Calculated properties

| Compound | Space group | System | Functional | Remark | Result | lab value |
|---|---|---|---|---|---|---|
| orthorhombic indium(I) bromide (InBr) | Cmcm | - | r²SCAN | - | calculated energy band gap 1.27 eV | band gap = 2.13 eV (single crystal, 2 K, wavelength-modulated absorption) |
| CsCl-type ruthenium monosilicide | Pm-3m | +2% equibiaxial strain in (001), other strain components zero | optB88-vdW | without LO-TO splitting | highest phonon wavenumber at q = 0 (without LO–TO splitting) 160 cm-1 | - |
| trigonal ordered Mg0.25Cd0.5Zn0.25O | P3m1 | under biaxial strain of -1.5% in the (0001) plane | GGA-PBEsol | - | ΔE vs. the undeformed cell 2.928 meV atom⁻¹; average in-plane stress (tensile positive) -2.101 GPa | - |
| tetragonal TiVO4 | I-4m2 | 16 GPa | GGA-PBEsol | - | cell length a 3.726 Å; cell parameter along the c axis 8.555 Å; ρ 4.553 g/cc; average nearest-neighbor distance 1.875 Å; shortest O nearest-neighbour distance 1.871 Å; longest O bond length in the first coordination shell 1.966 Å | - |
| half-Heusler LuNiBi | F-43m | - | GGA-PBEsol | - | cell volume per atom 20.9 A^3/atom | - |
| tetragonal MnFePt6 | P4/mmm | under biaxial strain of +1.5% in the (100) plane | r²SCAN | doubtful | spin polarisation of the electronic states near the Fermi level 8.37 % | - |
| Au2O3 | Fdd2 | - | GGA-PBEsol | - | mh* (harmonic average over directions) 2.052 m_e | - |
| NiAs-type manganese selenide | P6_3/mmc | - | LDA | - | min. optical phonon freq. at Γ (imag. as negative) 111.9 cm-1 | - |